According to PBEsol, monoclinic ordered Ga0.5Al0.5As0.75Sb0.25 (space group #5) ((001)-plane biaxial strain: -1%) has an energy relative to the unstrained structure of 1.860 meV atom⁻¹ and a mean biaxial stress (tension positive) of -1.244 GPa.

At the PBEsol level, tetragonal Ti-Pt-In-Bi compound Ti2Pt2InBi (space group #122) shows a formation energy per atom of -0.62 eV/atom.

At the r2SCAN level, orthorhombic Pt-Cu-Zn compound Pt2CuZn (space group #47) shows an atomic volume of 13.8 Å3/atom.

According to r²SCAN+rVV10, Cs2SrMnI2Br4 (space group I4/mmm) has a largest single-site spin moment (m_max) of 4.581 Bohr magnetons.

According to BEEF-vdW, orthorhombic barium strontium oxide Ba2SrO3 (space group #71) has a theoretical energy gap of 2.46 eV.

According to r2SCAN, rhombohedral ordered Mg0.2Hg0.8Se0.4Te0.6 (space group #160) (constrained to the CdHg4Se2Te3 lattice) (remark: without LO-TO splitting) has a highest phonon wavenumber at q = 0 (without LO–TO splitting) of 256 1/cm.

At the HSE06 level, hexagonal hafnium zinc nitride Hf2ZnN (space group #194) (at 3 GPa) (remark: without LO-TO splitting) shows a highest phonon wavenumber at q = 0 (without LO–TO splitting) of 570 1/cm.

At the r2SCAN level, half-Heusler HfPtGe (space group F-43m) shows a lattice parameter a of 6.138 Å, a theoretical density of 12.82 g/cm^3, a ⟨dNN⟩ of 2.658 Å, a minimum first-shell distance around Pt of 2.658 Å and a longest Pt–neighbour distance in the first coordination sphere of 2.658 Å.

According to QSGW, B2NAs (space group P-4m2) (at 2.5 GPa) has a theoretical energy gap of 1.00 eV.

According to r2SCAN, tetragonal barium ruthenium antimonide BaRu2Sb2 (space group #139) has a lowest zone-centre optic mode frequency (negative when imaginary) of 81.57 1/cm, an e-ph resistivity at 300 K (I ∥ ab) of 41.56 μΩ cm, a ρc (phonon-limited, 300 K) of 23.79 μΩ cm, an electron-phonon coupling constant λ of 0.269 and an electron mean free path at 300 K of 9.038 nm.

According to PBEsol, rhombohedral Cs-Na-Au-Bi compound CsNa2Au3Bi2 (space group #166) has an atomic volume of 28.5 Å3/atom.

According to HSE06, tetragonal ordered BeSn0.5Si0.5As2 (space group #82) (under biaxial strain of +1.6% in the (110) plane, other dimensions fixed) has a ⟨dNN⟩ of 2.337 Å, a minimum first-shell distance around Si of 2.394 Å and a longest Si–neighbour distance in the first coordination sphere of 2.405 Å.

According to PBE0, rhombohedral Ca2SbBr (space group #166) (constrained to the Sr2SbBr lattice) has a theoretical energy gap of 2.38 eV.

At the PET-MAD-S 1.6 (machine-learned potential) level, tetragonal yttrium hafnium niobium germanide YHfNb2Ge2 (space group #99) (remark: without LO-TO splitting) shows a highest phonon wavenumber at q = 0 (without LO–TO splitting) of 246 1/cm.

At the r2SCAN level, orthorhombic Mg2CaSeS2 (space group #71) shows a theoretical density of 3.120 g/cm^3, a ⟨dNN⟩ of 2.634 Å, a lattice parameter a of 3.821 Å, a lattice parameter b of 5.591 Å, a c lattice constant of 11.55 Å and a S–neighbour distance averaged over the 6 closest atoms of 2.721 Å.

According to MACE-MPA-0+D3(BJ) (machine-learned potential), AlAsSe3 (space group C2/m) has a shear modulus (VRH average) of 10.17 GPa, a Hill Young's modulus EH of 26.69 GPa and a ν_VRH of 0.312.

According to PET-OMat-S (machine-learned potential), Ti6PdPt (space group Pm-3) (remark: without LO-TO splitting) has a highest phonon wavenumber at q = 0 (without LO–TO splitting) of 317 1/cm.

In experiments on unstrained LaGaO3 (orthorhombic perovskite, Pnma), the static permittivity is 26. According to PBEsol, orthorhombic lanthanum gallate (applied [100]–[010] shear of +2.4%) has a static relative permittivity of 27.2.

At the MS0 level, BaCa2O3 (space group Immm) shows a formation energy per atom of -2.87 eV/atom.

At the PBEsol level, monoclinic magnesium silver gallium selenide MgAgGaSe3 (space group #8) shows an atomic volume of 25.0 Å3/atom.

At the vdW-DF-cx level, Cs2ZnSnCl6 (space group Fm-3m) shows a theoretical lowest direct bandgap of 2.655 eV.

In experiments on Cu2MgSiS4 (Pmn21), a = 7.563, b = 6.448, c = 6.179 Å (single crystal, single-crystal X-ray diffraction, on the paper's own axes). In experiments on unstrained Cu2MgSiS4 (orthorhombic, Pmn21), the density is 3.392 g/cm³ (from X-ray cell). At the r2SCAN level, orthorhombic Cu2MgSiS4 (space group #31) ((001)-plane biaxial strain: +1%) shows a lattice parameter a of 7.618 Å, a lattice parameter b of 6.470 Å, a c lattice constant of 6.128 Å, a theoretical density of 3.384 g/cm^3, a ⟨dNN⟩ of 2.221 Å and a minimum first-shell distance around Cu of 2.293 Å.

According to r2SCAN, rhombohedral magnesium aluminum niobium oxide Mg2AlNbO6 (space group #146) has a lattice parameter a of 5.067 Å, a c lattice constant of 13.57 Å, a theoretical density of 4.367 g/cm^3 and a ⟨dNN⟩ of 1.921 Å.

According to LDA, orthorhombic calcium iron oxide Ca2FeO3 (space group #71) has a magnetic moment per atom of 0.38 μ_B/atom.

According to PBEsol, rhombohedral magnesium titanium carbide MgTi2C (space group #160) has a mean ρ0 × λ over crystal directions of 15.19 10⁻¹⁶ Ω m², an in-plane ρ0 × λ (⊥ c) of 12.97 10⁻¹⁶ Ω m², an out-of-plane (c-axis) ρλ product of 23.06 10⁻¹⁶ Ω m² and a ν_VRH of 0.343.

At the HSE06 level, orthorhombic ordered RbAl0.25Ga0.75Si0.5Ge0.5 (space group #44) (remark: doubtful: the k-mesh, or the interpolation on it, may be too coarse) shows a theoretical energy gap of 0.55 eV.

According to PBEsol, monoclinic ZrSiN2O (space group #9) has a formation energy per atom of -1.90 eV/atom.

At the HSE12s level, rhombohedral strontium iridium germanide SrIrGe2 (space group #166) shows a bulk modulus B of 87 GPa.

According to PBEsol+DMFT, 3R-molybdenum disulfide (applied [1-100]–[0001] shear of +3.6%) has a max. long-lived d moment (PM state) of 0.049 Bohr magnetons and a highest instantaneous on-site magnetic moment of the d electrons of 1.720 Bohr magnetons.

According to vdW-DF-cx, monoclinic CaN2Cl2 (space group #12) has a lowest zone-centre optic mode frequency (negative when imaginary) of 25.28 1/cm.

According to LC-ωPBE, Sr2STe (space group R-3m) has a theoretical energy gap of 6.98 eV.

At the PBEsol level, half-Heusler NiTiSb shows an average DOS within approximately ±0.2 eV of the Fermi level of 1.191 states/eV per atom, a mean carrier speed at the Fermi energy of 2.388 10⁵ m/s, a free-carrier plasma energy averaged over all directions of 3.636 eV and a mean ρ0 × λ over crystal directions of 10.67 10⁻¹⁶ Ω m².